## H2O (space group P42nm), +3.6% uniaxial strain along [001], other dimensions held
r²SCAN+D3(BJ) results
mean electron effective mass: 0.45 m_e

## Nb2SrC2 (space group P2/m), -3% biaxial strain in the (001) plane, other dimensions held
DFT-PBEsol results
density of states within about 0.2 eV of the Fermi level: 0.630 states/eV per atom
energy relative to the unstrained cell: 25.71 meV/atom
mean in-plane stress, positive in tension: -8.321 GPa

## HgAlInTe2Se2 (space group C2)
PBE+D4 results
hole mass (harmonic mean over directions): 0.227 m_e

## ZnCdMg2O4 (space group P4/mmm), +3% biaxial strain in the (001) plane, other dimensions held
DFT-HSE06 results
calculated band gap: 1.52 eV

## Mo2NbS3Se3 (space group P3m1), +2.25% biaxial strain in the (0001) plane, other dimensions held
r²SCAN+D3(BJ) results
density of states within about 0.2 eV of the Fermi level: 0.295 states/eV per atom
energy relative to the unstrained cell: 14.39 meV/atom
mean in-plane stress, positive in tension: 5.291 GPa

## titanium (space group Fm-3m)
DFT-PBEsol results
density of states within about 0.2 eV of the Fermi level: 1.653 states/eV per atom
mean Fermi velocity: 3.555 10⁵ m/s
Drude plasma energy (mean over directions): 6.034 eV
resistivity times mean free path, ρλ (mean over directions): 5.258 10⁻¹⁶ Ω m²
energy relative to the hcp structure: 56.48 meV/atom
experimental value: Ti (P63/mmc): plasma energy 2.52 eV (Drude fit by eye to infrared optical constants)

## In12CuAg2Au (space group Pmm2)
SCAN results
density of states within about 0.4 eV of the Fermi level: 0.320 states/eV per atom

## ordered In0.5Ga0.5Te (space group P4/mmm)
SevenNet-l3i5 (machine-learned potential) results
remark: without LO-TO splitting
highest zone-center phonon frequency: 118 cm-1

## LaTh (space group Pm-3m)
DFT-PBEsol results
formation energy: 0.22 eV/atom

## Co5PtNi4 (space group P3m1)
DFT-PBE results
remark: doubtful: it includes the strain energy of another functional's geometry
formation energy: 0.05 eV/atom

## Ge2BiGaTe5 (space group P3m1), P3m1 order with 10% unlike pairs
DFT (LDA) results
density of states within about 0.4 eV of the Fermi level: 0.350 states/eV per atom

## lead scandium niobate (space group P4/mmm), on the lattice of Ba2ScNbO6
DFT-PBE results
remark: doubtful
mean electron effective mass: 0.46 m_e

## cubic VSrO3 (space group Pm-3m), at 12 GPa
PBE+U results
density of states within about 0.2 eV of the Fermi level: 0.259 states/eV per atom
spin polarisation near the Fermi level: 100 %

## CoWSi4 (space group P4/mmm)
DFT-PBE results
volume: 14.2 Å³/atom

## HgGeTe2, sheet, +2.4% biaxial strain in its plane
RPBE results
energy relative to the unstrained cell: 8.783 meV/atom
mean in-plane stress, positive in tension: 1.177 N/m

## GeZn2O3 (space group P3m1)
DFT-PBEsol results
hole mass (harmonic mean over directions): 2.364 m_e

## rock-salt VN (space group Fm-3m)
rSCAN results
volume: 8.6 Å³/atom
experimental value: volume 8.82 Å³/atom (293 K, diffraction)

## NbWTe4, sheet, +1.5% uniaxial strain in its plane, at right angles to a shortest lattice vector
DFT-PBEsol results
density of states within about 0.2 eV of the Fermi level: 0.687 states/eV per atom
energy relative to the unstrained cell: 1.760 meV/atom
uniaxial stress, positive in tension: 1.113 N/m

## Nb2TaK3O9 (space group Cm), +2% biaxial strain in the (100) plane, other dimensions held
DFT-PBEsol results
remark: doubtful
hole mass (harmonic mean over directions): 1.811 m_e

## Ta3VO10 (space group Amm2)
DFT-PBE results
formation energy: -2.68 eV/atom

## Ta4NbN5 (space group Amm2), -3% biaxial strain in the (001) plane
DFT-PBEsol results
lattice constant a: 2.782 Å
lattice constant b: 2.838 Å
lattice constant c: 25.79 Å
density: 14.47 g/cm³
mean distance to the nearest neighbour: 2.171 Å
shortest distance from Nb to its first shell of neighbours: 2.176 Å

## ordered W0.875Mo0.125 (space group P-4m2), +2% uniaxial strain along [110], other dimensions held
DFT-PBEsol results
remark: doubtful
density of states within about 0.2 eV of the Fermi level: 0.394 states/eV per atom

## Al2Ru (space group I4/mmm)
DFT-PBEsol results
lattice constant a: 3.127 Å
lattice constant c: 8.428 Å
density: 6.247 g/cm³
mean distance to the nearest neighbour: 2.587 Å
shortest distance from Ru to its first shell of neighbours: 2.587 Å
longest distance from Ru to its first shell of neighbours: 3.127 Å
experimental value: Al2Ru (Fddd): density 6.206 g/cm³ (X-ray)

## TlCuSSe (space group Pmm2)
PET-MAD-S 1.6 (machine-learned potential) results
shear modulus (Hill average): 19.68 GPa
Young's modulus (Hill average): 53.43 GPa
Poisson's ratio (Hill average): 0.357
longitudinal speed of sound in a polycrystal: 3.668 km/s
transverse speed of sound in a polycrystal: 1.728 km/s
elastic Debye temperature: 201.1 K

## NiPdGeSi (space group Pm), +4.5% biaxial strain in the (001) plane, other dimensions held
DFT-PBEsol results
mean distance to the nearest neighbour: 2.419 Å
shortest distance from Ni to its first shell of neighbours: 2.421 Å
longest distance from Ni to its first shell of neighbours: 3.006 Å

## MgO (space group F-43m)
MACE-MPA-0 (machine-learned potential) results
volume: 12.2 Å³/atom
experimental value: MgO (Fm-3m): volume 9.35 Å³/atom (300 K, diffraction)

## TlYS2 (space group R-3m), on the lattice of TlBiS2
PET-OMat-S (machine-learned potential) results
lowest optical phonon at the zone centre (negative if imaginary): 40.94 cm⁻¹

## MoSSe, 2D slab, +3.6% uniaxial strain along a shortest lattice vector, other dimensions held
Stillinger-Weber (force field) results
lowest optical phonon at the zone centre (negative if imaginary): 200.0 cm⁻¹

## SnPb (space group I-4m2), at 2 GPa
DFT-PBE results
density of states within about 0.2 eV of the Fermi level: 0.550 states/eV per atom
mean Fermi velocity: 11.98 10⁵ m/s

## ordered MoS1.5Se0.5 (space group P3m1), -1% uniaxial strain along [0001]
GLLB-SC results
calculated band gap: 1.03 eV
experimental value: MoS1.5Se0.5 (alloy, P63/mmc): optical gap 1.79 eV (1 layer, photoluminescence)

## Hf3P2S3 (space group P-62m), -0.5% biaxial strain in the (0001) plane
MACE-MPA-0 (machine-learned potential) results
energy relative to the unstrained cell: 0.858 meV/atom
mean in-plane stress, positive in tension: -1.459 GPa

## Sr3B2V3O12 (space group P-62m)
PBE+U results
lattice constant a: 8.749 Å
lattice constant c: 3.713 Å